With r2SCAN meta-GGA, we obtain for Lu7Y8RuO16(O2)8 [Cm, monoclinic] (remark: the magnetic order is undecided) a largest atomic moment of 3.16 μB, a magnetisation of 0.10 T and a lead of parallel spins over the best other order of 0.0 meV per magnetic atom.
With r2SCAN meta-GGA, we obtain for Ga35CrN36 [Cm] (remark: the magnetic order is undecided) a largest atomic moment of 2.29 μB, a magnetisation of 0.04 T and a lead of parallel spins over the best other order of 0.0 meV per magnetic atom.
In experiments on VPO4 (Cmcm), the ordered moment is 0.8 μB (for V, 2 K, neutron powder diffraction). With r2SCAN+U+rVV10, we obtain for CrVO4-type VPO4 [Cmcm, orthorhombic] a largest atomic moment of 1.52 μB, a magnetisation of 0.00 T and a lead of parallel spins over the best other order of -25 meV per magnetic atom.
With r2SCAN+rVV10, we obtain for perovskite-type CeRh3B (remark: the magnetic order is undecided) a largest atomic moment of 0.27 μB, a magnetisation of 0.03 T, a size of the spin polarisation at Fermi level of 88 % and a lead of parallel spins over the best other order of 2 meV per magnetic atom.
Calculations on GdPtSn [P-62m, hexagonal] with r2SCAN meta-GGA (remark: the magnetic order is undecided) yield a largest atomic moment of 7.07 μB, a magnetisation of 1.27 T, a size of the spin polarisation at Fermi level of 6 % and a lead of parallel spins over the best other order of 0.0 meV per magnetic atom.
Experiment gives Mn2VAl (Fm-3m) an ordered moment of 1.5 μB (for Mn, give or take 0.3, by neutron diffraction) and a saturation moment per atom of 0.4575 μB (polycrystal, 5 K, SQUID VSM magnetisation). With r2SCAN meta-GGA, we obtain for Mn2VAl [Fm-3m, cubic] a largest atomic moment of 3.30 μB, a magnetisation of 0.88 T and a size of the spin polarisation at Fermi level of 11 %.
Calculations on TbFeSi2 [P21/m, monoclinic] with r2SCAN meta-GGA (remark: 4f moments left out) yield a largest atomic moment of 0.89 μB, a magnetisation of 0.00 T, a size of the spin polarisation at Fermi level of 0.00 % and a lead of parallel spins over the best other order of -6 meV per magnetic atom.
Calculations on Gd3Te4 [C2/m, monoclinic] with r2SCAN meta-GGA yield a largest atomic moment of 7.10 μB, a magnetisation of 0.00 T, a size of the spin polarisation at Fermi level of 0.00 % and a lead of parallel spins over the best other order of -12 meV per magnetic atom.
Calculations on PtIn7As8S32 [C2, monoclinic] with r2SCAN+rVV10 (remark: the magnetic order is undecided) yield a largest atomic moment of 0.31 μB, a magnetisation of 0.01 T and a lead of parallel spins over the best other order of 0.0 meV per magnetic atom.
With r2SCAN meta-GGA, we obtain for inverse perovskite Ca3SnN a largest atomic moment of 0.20 μB, a magnetisation of 0.04 T, a size of the spin polarisation at Fermi level of 34 % and a lead of parallel spins over the best other order of 7 meV per magnetic atom.
Calculations on Y16Zn7CrS32 [P-43m, cubic] with r2SCANh (remark: the magnetic order is undecided) yield a largest atomic moment of 3.42 μB and a magnetisation of 0.04 T.
With r2SCAN meta-GGA, we obtain for Ba7CaMn4Fe4O24 [R3m, rhombohedral] a largest atomic moment of 3.28 μB, a magnetisation of 0.54 T, a size of the spin polarisation at Fermi level of 98 % and a lead of parallel spins over the best other order of -15 meV per magnetic atom.